At the DFT-PBE level, Zn3STe2 in C222, No. 21 (biaxially strained by +2.4% in the (001) plane) shows a volume of 27.3 Å³/atom.
According to PBE+D3(BJ), H4ScNF4 in I4/mcm (at 6 GPa) has a volume of 9.1 Å³/atom. Experiment gives H4ScNF4 (Pnma) at ambient pressure a volume of 10.73 Å³/atom (93 K, diffraction).
At the SevenNet-l3i5 (machine-learned potential) level, InGaAl4P6 in C222, No. 21 shows a volume of 21.7 Å³/atom.
According to DFT-PBE, orthorhombic BaI2 in Pnma (+1.5% uniaxial strain along [100]) has a volume of 44.2 Å³/atom. Experimentally, unstrained BaI2 (Pnma) has a volume of 42.18 Å³/atom (diffraction).
According to MACE-MPA-0 (machine-learned potential), SnSiGe2 in R3m has a volume of 25.3 Å³/atom.
At the PBE+U level, Rb4HgNi3F12 in R-3m, No. 166 shows a volume of 16.7 Å³/atom.
At the optB88-vdW level, HgPNI2 in Amm2, No. 38 shows a volume of 33.1 Å³/atom.
According to DFT-PBEsol, MoPt2-type VNi2 (uniaxial strain ∥ [100]: -2%) has a volume of 10.9 Å³/atom. In experiments on unstrained VNi2 (Immm), the volume is 11.57 Å³/atom (diffraction).
According to PET-OMAD-S (machine-learned potential), Ti2AlC MAX phase (under an applied pressure of 3 GPa) has a volume of 13.3 Å³/atom.
At the DFT-PBEsol level, VPt2Si3 in Pmc2_1, No. 26 (biaxially strained by -1.2% in the (001) plane) shows a volume of 13.9 Å³/atom.
According to revPBE, L12 Ni3Mn in Pm-3m, No. 221 has a volume of 11.6 Å³/atom. As measured, Ni3Mn (Pm-3m) has a volume of 11.60 Å³/atom (diffraction).
At the WC level, B3P2Sb in Imm2, No. 44 shows a volume of 13.4 Å³/atom.
According to GFN1-xTB (tight binding), zinc-blende AlAs in F-43m has a volume of 21.7 Å³/atom. In experiments on it, the volume is 22.67 Å³/atom (diffraction).
At the PET-OMat-S (machine-learned potential) level, MgCdAsCl in P3m1, No. 156 shows a volume of 29.3 Å³/atom.
According to DFT-PBEsol, NbRu in P4/mmm (at 15 GPa) has a volume of 14.6 Å³/atom. Experiment gives NbRu (P4/mmm) at ambient pressure a volume of 15.88 Å³/atom (diffraction).
According to DFT-PBE, Ni7Zn5B3 in Pmma has a volume of 10.7 Å³/atom.